| Formula | Symmetry | Case | Functional | Average volume per atom [Å3/atom] | observed |
|---|---|---|---|---|---|
| Fe7Ni | C2/m | - | EAM (force field) | 11.5 | - |
| SnO | Fm-3m | - | rev-vdW-DF2 | 16.5 | SnO (P4/nmm): volume = 17.46 Å³/atom (diffraction) |
| Eu3PBi | P-6m2 | - | PET-OMat-S (machine-learned potential) | 40.0 | - |
| Na6CdI8 | Fm-3m | - | r²SCAN+D3(BJ) | 34.1 | - |
| Pd7Se2 | P21/c | - | PBEsol | 15.3 | volume = 15.45 Å³/atom (diffraction) |
| lanthanum orthoniobate | P-4m2 | - | PBEsol | 12.3 | LaNbO4 (C2/c): volume = 13.85 Å³/atom (diffraction) |
| Au2P3 | C2/m | pressurized to 3 GPa | LDA | 17.6 | Au2P3 (C2/m) at ambient pressure: volume = 18.77 Å³/atom (diffraction) |
| Mn3NiN | P-4m2 | - | PBE | 11.2 | Mn3NiN (Pm-3m): volume = 11.74 Å³/atom (diffraction) |
| PbFe2SnO6 | Fm-3m | - | PBEsol | 11.1 | - |
| MoSSe | Cm | biaxially strained by +1.5% in the (100) plane | SevenNet-l3i5+D3(BJ) (machine-learned potential) | 19.1 | - |
| Zn2TiGeO6 | R3 | - | rigid-ion Morse (force field) | 10.0 | - |
| alpha-strontium disilicide | - | - | r2SCAN | 23.3 | volume = 23.26 Å³/atom (diffraction) |
| AlBN2 | P3m1 | uniaxially strained by +1.2% along [0001] | PBE | 8.5 | - |
| Ru2CoNi | P2/m | - | PBEsol | 12.0 | - |
| TiSiO4 | Cmmm | at 5 GPa | PET-OMAD-S+D3(BJ) (machine-learned potential) | 8.8 | - |
| SrFeNO2 | P4/mmm | biaxially strained by -1% in the (001) plane | PBE | 11.3 | - |